Computed values

MnNi₃ [P4/mmm, tetragonal], ε_[001] = +0.8%, uniaxial
functional: PBE
atomic volume: 11.2 A^3/atom
lab value: unstrained MnNi3 (Pm-3m): volume = 11.60 Å³/atom (diffraction)